Computed values

With GGA-PBEsol, we obtain for ordered Cd0.2Zn0.8S0.4Se0.6 [R3m, no. 160] a lowest zone-centre optic mode frequency (negative when imaginary) of 32.96 cm^-1. Calculations on TiIr6Rh [Fm-3m, no. 225] with PET-OMat-S (machine-learned potential) (remark: without LO-TO splitting) yield a maximum zone-center phonon frequency (no LO-TO splitting) of 208 cm^-1. Calculations on KNa3Pt2H4 [P-4m2] with MGGAC (remark: doubtful) yield a hole effective mass (harmonic mean over directions) of 1.052 mₑ. Calculations on ordered In0.75Al0.25N [Pm, no. 6] with GGA-PBEsol yield a mean atomic volume of 14.1 Å³ per atom. With GGA-PBEsol, we obtain for ordered Mg0.25Cd0.25Zn0.5S [Cm, no. 8] ((001) in-plane biaxial strain of +0.8%) a lowest zone-centre optic mode frequency (negative when imaginary) of 56.67 cm^-1, a mean electronic dielectric constant ε_∞ of 5.615 and a direction-averaged n(0) of 2.369. Calculations on TiTe2 [P6_3/mmc, no. 194] with r²SCAN+rVV10 yield an a-axis lattice constant of 3.763 Å, a unit-cell parameter c of 13.38 Å, a density of 6.135 g/cm3 and an average nearest-neighbor distance ⟨d_NN⟩ of 2.787 Å. As measured, TiTe2 (P-3m1) has a density of 6.28 g/cm³. Calculations on GaAl3AsSb3 [R3m] with PET-OMat-S+D3(BJ) (machine-learned potential) yield a Voigt–Reuss–Hill shear modulus of 30.09 GPa, a Young's modulus E in the Hill approximation of 76.68 GPa, a second-order elastic constant C11 of 101.8 GPa, a second-order elastic constant C12 of 36.60 GPa, a second-order elastic constant C13 of 29.98 GPa and a second-order elastic constant C33 of 112.5 GPa. Calculations on ordered In0.4Ga0.2Al0.4Sb [R3m, no. 160] (at a pressure of 1 GPa) with PET-OMat-S (machine-learned potential) yield a mean atomic volume of 31.9 Å³ per atom. With HSE, we obtain for ordered ScPt2Zn0.5Cd0.5 [Cmmm, no. 65] a bulk modulus B_0 of 163 GPa. With HSE, we obtain for WPtCu [P4/nmm, no. 129] ((110) in-plane biaxial strain of +2%, no out-of-plane cell relaxation) a computed band gap of 0.00 eV. Calculations on LaY3Sc4Sb4 [I4mm, no. 107] with r²SCAN yield a computed band gap of 0.00 eV. Calculations on Ag2SnSTe2 [P3m1, no. 156] with r²SCAN yield an E_form of -0.13 eV per atom. Calculations on SrFeRhP2 [I-4m2, no. 119] with r²SCAN yield an E_form of -0.89 eV per atom. Calculations on zinc-blende BP [F-43m] with HSE yield a computed minimum direct band gap of 4.339 eV. Experiment gives BP (F-43m) a smallest direct gap of 4.25 eV (film, photo- and electroreflectance). Calculations on NiAu3In2 [P-3m1, no. 164] with LDA yield an E_form of -0.03 eV per atom. Calculations on ordered BeS0.2Se0.8 [R3m, no. 160] with r²SCAN yield a static dielectric constant ε_0 of 7.4. Calculations on L10 NiFe [P4/mmm, no. 123] (ε_[100] = -1.5%, uniaxial) with optPBE-vdW (remark: without LO-TO splitting) yield a maximum zone-center phonon frequency (no LO-TO splitting) of 282 cm^-1. With LDA, we obtain for Zr2MgIn [Pmmm, no. 47] a mean atomic volume of 20.6 Å³ per atom. With LDA, we obtain for InGa2P3 [P6_3mc, no. 186] an E_form of -0.30 eV per atom. With r²SCAN, we obtain for ordered HfSn0.5Ge0.5O4 [Cmmm, no. 65] a hole effective mass (harmonic mean over directions) of 1.798 mₑ. With HSE, we obtain for ScPt2In [P4/mmm, no. 123] a bulk modulus B_0 of 155 GPa. Calculations on PdCo3Si4 [R3, no. 146] with r²SCAN yield a bulk modulus B_0 of 224 GPa. With HSE, we obtain for Ni2ZrGe2 [I4/mmm, no. 139] a computed band gap of 0.00 eV. With GGA-PBEsol, we obtain for ScAlN2 [P3m1] a mean atomic volume of 12.2 Å³ per atom. Calculations on Ba3NP [P6_3/mmc, no. 194] with PET-OMAD-S+D3(BJ) (machine-learned potential) yield a lowest zone-centre optic mode frequency (negative when imaginary) of -39.85 cm^-1. Calculations on Y3Ag2Al [P4/mmm, no. 123] with r²SCAN yield a ρ × λ parallel to the c axis of 29.00 10⁻¹⁶ Ω m². With SevenNet-0 (machine-learned potential), we obtain for TaPd [P4/nmm, no. 129] (ε_[100] = +0.8%, uniaxial) a total energy per atom referenced to zero strain of -0.034 meV/atom and a uniaxial normal stress (compression negative) of -0.071 GPa. Calculations on ordered Al0.25In0.25Ga0.5As0.75Sb0.25 [Amm2, no. 38] with WC yield a mean atomic volume of 25.7 Å³ per atom. With MS0, we obtain for Sc2InN3 [Immm, no. 71] (ε_[100] = +1%, uniaxial) a mean atomic volume of 12.0 Å³ per atom. Calculations on ordered Hf0.5Zr0.5S1.5Te0.5 [Cm, no. 8] ((100) in-plane biaxial strain of -0.75%) with r²SCAN+D3(BJ) yield a total energy per atom referenced to zero strain of 1.303 meV/atom and an average in-plane stress (tensile positive) of -1.061 GPa. With WC, we obtain for K2ZrH6 [P-62m] a bulk modulus B_0 of 38 GPa. Calculations on Hf3TiGa4Sb4 [I4mm] with PBEsol+DMFT yield a largest lasting magnetic moment of any d shell in the paramagnetic regime of 0.262 Bohr magnetons, a largest instantaneous d-electron local moment of 1.664 Bohr magnetons and a quasiparticle mass enhancement factor m*/m_b of 1.056.